Computed values

Formula & Space group & Theory & Cell volume per atom [A^3/atom] & experimental value \\
\hline
BaAc$_{2}$Mn$_{2}$O$_{7}$ (barium actinium manganese oxide) & I4/mmm, tetragonal & r²SCAN+U & 14 & - \\
YbFe$_{6}$Ge$_{6}$ (ytterbium iron germanide) & P6/mmm, hexagonal & r2SCAN & 14 & - \\
Ba$_{12}$InGa$_{5}$ intermetallic & C2/m, monoclinic & r2SCAN & 44 & - \\
Ca$_{2}$Zn$_{2}$Al$_{3}$ intermetallic & C2/m, monoclinic & r2SCAN & 21 & - \\
CsCrSe$_{3}$ (cesium chromium selenide) & P-1, triclinic & r²SCAN+rVV10 & 30 & - \\
Ca$_{2}$LaPd$_{9}$ intermetallic & R-3m, rhombohedral & r2SCAN & 19 & - \\
MgNi$_{3}$Ga$_{2}$ intermetallic & P6/mmm, hexagonal & r2SCAN & 14 & - \\
VRu2Rh8 & C2/m & r2SCAN & 14 & - \\
MnCuAu$_{6}$ intermetallic & C2/m, monoclinic & r2SCAN & 17 & - \\
Y$_{8}$RuAu$_{2}$ intermetallic & C2/m, monoclinic & r2SCAN & 27 & - \\
LaFe$_{4}$B$_{4}$ (lanthanum iron boride) & P4$_{2}$/n, tetragonal & r2SCAN & 11 & - \\
Ni$_{3}$GeS$_{4}$ & C2, monoclinic & r2SCAN & 17 & - \\
US2Br2 & C2/m & r²SCAN+rVV10 & 30 & - \\
ScCuGe$_{2}$ (scandium copper germanide) & Cmcm, orthorhombic & r2SCAN & 17 & - \\
Sr3In2As4 & C2/c & r²SCAN+rVV10 & 29 & - \\
LaPt3Au9 & C2/m & r2SCAN & 19 & - \\
Mg3Ni2Pd & P4/mmm & r2SCAN & 14 & - \\
ZrPd6Au2 & P42/mnm & r2SCAN & 16 & - \\
Cs$_{2}$Pd$_{4}$U$_{6}$S$_{17}$ (cesium palladium uranium sulfide) & P4/mnc, tetragonal & r2SCAN & 25 & - \\
CsRbK$_{2}$V$_{2}$O$_{7}$ & C2/m, monoclinic & r2SCAN & 19 & - \\
ZrGeF6 & Cmme & r²SCAN+rVV10 & 13 & - \\
FePt$_{3}$ intermetallic & C2/m, monoclinic & r2SCAN & 15 & FePt3 (Pm-3m): volume 14.42 Å³/atom (diffraction) \\
Y$_{8}$RhAg$_{2}$ intermetallic & C2/m, monoclinic & r2SCAN & 27 & - \\
KNiTc$_{2}$O$_{8}$ (potassium nickel technetium oxide) & C2/m, monoclinic & r²SCAN+U & 16 & - \\
K2TlAuCl6 & P-1 & r²SCAN+rVV10 & 28 & - \\
Sc2Mg2CuAuZn2 & P-4m2 & r2SCAN & 17 & - \\
ScMnRu & Imma & r2SCAN & 16 & - \\
Li$_{2}$Ca$_{2}$BiSb (lithium calcium bismuth antimonide) & P-6m2, hexagonal & r²SCAN+rVV10 & 25 & - \\
Y$_{3}$Au$_{4}$Al$_{7}$ intermetallic & C2/m, monoclinic & r2SCAN & 19 & - \\
Ca$_{3}$Ru$_{4}$Sn$_{4}$ intermetallic & I-43m, cubic & r2SCAN & 23 & - \\
BaLaCuCoO$_{5}$ & P4mm, tetragonal & r²SCAN+U & 13 & - \\
Mg$_{5}$Pd$_{2}$ZnIn$_{2}$ intermetallic & P4/mbm, tetragonal & r2SCAN & 20 & - \\